Calculated properties

1. HgZn7S8 [Pm]: PBE+D3(BJ) (remark: doubtful: it includes the strain energy of another functional's geometry) E_form -0.78 eV atom⁻¹
2. TaAs, (100) film, about 9 Å thick, with Ge for the outermost As: DFT-PBE calculated electronic band gap 0.00 eV
3. BiSbSeTe2 [R3m], two-dimensional structure, 1 ML: revPBE+D3(BJ) (remark: doubtful) conduction band minimum below the vacuum level 4.11 eV
4. Ba2ZrSnO6 [I4/m], neutral Ba vacancy, 30-atom cell, from the pure elements: PET-OMat-S (machine-learned potential) energy of formation 8.42 eV
5. (10-11) indium sulfide surface [R-3c], 8.2 Å thin film: HSE06@PBE calculated electronic band gap 2.18 eV; vs observed: bulk In2S3 (I41/amd): band gap 2.12 eV (powder, optical characterisation)
6. BiTa2Ge2Sb [P4mm]: PBE+rVV10L near-Fermi-level density of states (DOS, window half-width ≈ 0.4 eV) 0.300 states/eV per atom
7. MgFe2O3, (001) thin film, thickness ≈ 13 Å: DFT-PBEsol calculated electronic band gap 0.00 eV
8. (100) TiNiGe surface [Pnma], 12.3 Å thin film: DFT-PBE (remark: doubtful: it includes the strain energy of another functional's geometry) E_surf 2.33 J/m²